{"formula": "Cu2Tl2S3", "sg": "Pnma", "xc": "r2SCAN", "atomic volume [A^3/atom]": 22.1}
{"formula": "GaPt5Sc2", "sg": "Pbam", "xc": "r2SCAN", "atomic volume [A^3/atom]": 15.8}
{"formula": "InMg2CuS4", "sg": "I-42m", "xc": "r2SCAN", "atomic volume [A^3/atom]": 21.9}
{"formula": "ZnGeSbAs", "sg": "Cc", "xc": "r²SCAN+rVV10", "atomic volume [A^3/atom]": 25.0}
{"formula": "Ru5Pt", "sg": "Cmmm", "xc": "r2SCAN", "atomic volume [A^3/atom]": 13.8}
{"formula": "Co4B3", "sg": "C2/c", "xc": "r2SCAN", "atomic volume [A^3/atom]": 8.2}
{"formula": "Mg4Ag5In", "sg": "R-3m", "xc": "r2SCAN", "atomic volume [A^3/atom]": 18.3}
{"formula": "CuHf2P", "sg": "P21/m", "xc": "r2SCAN", "atomic volume [A^3/atom]": 16.4}
{"formula": "L21 VRu2Ge", "xc": "r²SCAN+rVV10", "atomic volume [A^3/atom]": 13.3}
{"formula": "Pd5Mo3", "sg": "Pmm2", "xc": "r2SCAN", "atomic volume [A^3/atom]": 15.1}
{"formula": "NbMoS4", "sg": "Pm", "xc": "rev-vdW-DF2", "atomic volume [A^3/atom]": 18.4}
{"formula": "Pd4La3", "sg": "R-3", "xc": "r2SCAN", "atomic volume [A^3/atom]": 23.5}
{"formula": "Ni27Si36N", "sg": "Cm", "case": "no spin", "xc": "r2SCAN", "atomic volume [A^3/atom]": 12.7}
{"formula": "Ga2Mg3Se6", "sg": "C2", "xc": "r²SCAN+rVV10", "atomic volume [A^3/atom]": 25.6}
{"formula": "rhodium diarsenide", "sg": "P21/c", "xc": "r2SCAN", "atomic volume [A^3/atom]": 17.5}
{"formula": "Ta8FeZn7O28", "sg": "P1", "xc": "r2SCAN", "atomic volume [A^3/atom]": 12.5}
{"formula": "Sc31AsO64", "sg": "Cm", "xc": "r2SCAN", "atomic volume [A^3/atom]": 10.6}
{"formula": "Ti8ON7", "sg": "Fm-3m", "xc": "r²SCAN+rVV10", "atomic volume [A^3/atom]": 9.5}
{"formula": "rock-salt hafnium mononitride", "sg": "Fm-3m", "observed": "volume = 11.53 Å³/atom (diffraction)", "xc": "r2SCAN", "atomic volume [A^3/atom]": 11.6}
{"formula": "rubidium oxalate", "sg": "Pbam", "observed": "volume = 16.09 Å³/atom (diffraction)", "xc": "r2SCAN", "atomic volume [A^3/atom]": 16.1}
{"formula": "In2TeSe2", "sg": "I41md", "xc": "r²SCANh", "atomic volume [A^3/atom]": 35.2}
{"formula": "tristrontium magnesium disilicate", "sg": "C2/c", "observed": "Sr3MgSi2O8 (P21/c): volume = 12.78 Å³/atom (diffraction)", "xc": "r2SCAN", "atomic volume [A^3/atom]": 12.8}
{"formula": "Hf3Se4", "sg": "P63/m", "xc": "r²SCAN+rVV10", "atomic volume [A^3/atom]": 24.0}
{"formula": "Nb3S2", "sg": "I4/mmm", "xc": "optB86b-vdW", "atomic volume [A^3/atom]": 17.1}